DFT-PBE predicts that CrFeNi2 in Pmmm, #47 (-1.6% (001) biaxial strain) has a density of states within about 0.4 eV of the Fermi energy of 1.068 states/eV per atom, a highest spin moment of any atom of 2.481 μB, an E(ε) − E(0) of 8.143 meV/atom and an avg. in-plane stress (+ = tension) of -6.868 GPa.
PBE+D3(BJ) predicts that Zn2PBr in R3m, #160 (-1% (0001) biaxial strain) has a lattice parameter along the a axis of 3.945 Å, a lattice parameter c of 20.45 Å, a ρ_calc of 4.366 g/cm^3, a mean NN distance of 2.352 Å, a distance from bromine to the closest atom in its first coordination shell of 2.628 Å and a maximum first-shell Br–neighbour separation r_max of 2.628 Å.
HSE06@PBE predicts that SnBr4 in P21/c (at 6 GPa) has a theoretical bandgap of 3.15 eV.
PET-OMat-S (machine-learned potential) predicts that CoAgCu2 in P4/mmm, #123 has an atomic volume of 13.1 Å^3/atom.
DFT-PBE gives Fe2CoNi in R3m, #160 a magnetic moment per atom of 1.85 μ_B/atom.
DFT-PBEsol predicts that Ga2AlAs3 in Cm, #8 has a hole conductivity effective mass (directional harmonic mean) of 0.117 m_e and a total energy with respect to the Imm2-ordered phase of -0.276 meV/atom.
DFT-r2SCAN gives Ni2NBr in P-6m2, #187 (remark: doubtful) a formation enthalpy of 0.43 eV atom⁻¹.
DFT-PBE gives TiRhAl2 in I4/mmm, #139 an atomic volume of 14.8 Å^3/atom.
Measurements on unstrained FeBr2 (hexagonal, P-3m1) find an ordered moment of 4.4 μB (for Fe, neutron diffraction). DFT (LDA) gives FeBr2 in P-3m1 (on the lattice of FeCl2) a density of states within about 0.2 eV of the Fermi energy of 0.700 states/eV per atom, a Fermi-surface average of vF of 1.597 10⁵ m/s, a spin polarization near EF of -98.12 % and a highest spin moment of any atom of 3.287 μB.
In experiments on unstrained SiC (P63mc), the volume is 10.34 Å³/atom (diffraction). Tersoff (force field) predicts that 2H-SiC (-2% (0001) biaxial strain) has an atomic volume of 10.0 Å^3/atom.
DFT-PBEsol predicts that ordered Al2.5In0.5N2As in Cm, #8 has a density of states within about 0.4 eV of the Fermi energy of 0.049 states/eV per atom.
MACE-MPA-0 (machine-learned potential) predicts that AgScO2 in P3m1 (remark: without LO-TO splitting) has a highest optical phonon frequency at Γ of 662 cm⁻¹.
EAM (force field) gives CoAg3 in P-6m2, #187 (-1% (0001) biaxial strain) an E(ε) − E(0) of 2.294 meV/atom and an avg. in-plane stress (+ = tension) of -2.421 GPa.
SCAN gives Li2BaTa2O7 in I4/mmm (+0.75% uniaxial strain along [110]) a theoretical minimum direct band gap of 2.944 eV.
PET-MAD-S 1.6 (machine-learned potential) gives MgZrRuIn in P4mm, #99 (+3% uniaxial strain parallel to [110]) an E(ε) − E(0) of 5.856 meV/atom and a uniaxial stress (+ tensile, − compressive) of 3.401 GPa.
Experiment gives PbTiO3 (P4mm) a highest zone-centre phonon of 794 cm⁻¹ (tetragonal, single crystal, A1(LO3) mode, Raman). DFT (LDA) gives macedonite (PbTiO3) (remark: without LO-TO splitting) a highest optical phonon frequency at Γ of 659 cm⁻¹.